As measured, Au (Fm-3m) has a work function of 5.3 eV (single crystal, (111) face). At the PBEsol level, an Au(111) slab (Im-3m, no. 229) (5.6 Å film) shows a work function of 5.41 eV. At the PBE level, the (100) surface of Ti2NbN3 (C2/m) (12.9 Å film) shows a work function of 2.89 eV. According to optB86b-vdW, a W3Ge2Si4(100) slab (Fmm2, no. 42) (6.9 Å film) has a work function of 4.52 eV. At the r2SCAN+D3(BJ) level, a Mg3RuC4(100) slab (Immm, no. 71) (8.5 Å film) shows a work function of 3.58 eV. According to PBE, a PtNiGe2(100) slab (Pmn21, no. 31) (3.6 Å film) has a work function of 4.92 eV. According to LDA, a 2D sheet of TiSSe (P63mc, no. 186) (1 layer) has a work function of 5.67 eV. As measured, HfN (Fm-3m) has a work function of 3.7 eV. At the PBE level, a rock salt HfN(001) slab (Fm-3m, no. 225) (9.0 Å film) shows a work function of 2.05 eV. At the PBE level, a slab model of the (001) surface of HfVGe (about 7 Å thick (on the ordered crystal's own axes), with As for the outermost Ge) shows a work function of 2.86 eV. As measured, PdCoO2 (R-3m) has a work function of 7.8 eV (single crystal, (0001) face, scanning tunnelling microscopy). At the PBE level, a delafossite PdCoO2(11-20) slab (R-3m, no. 166) (4.2 Å film) shows a work function of 4.54 eV. According to r2SCAN, a ZrLi(100) slab (P4/nmm, no. 129) (7.5 Å film) has a work function of 3.03 eV. At the r2SCAN level, a 2D sheet of GeSb2Se4 (R3m, no. 160) (2 layers) (remark: doubtful) shows a work function of 4.53 eV. Experimentally, BaCu (P63/mmc) has a work function of 2.5 eV. At the r2SCAN level, a BaCu(10-10) slab (P63/mmc, no. 194) (3.9 Å film) shows a work function of 2.69 eV.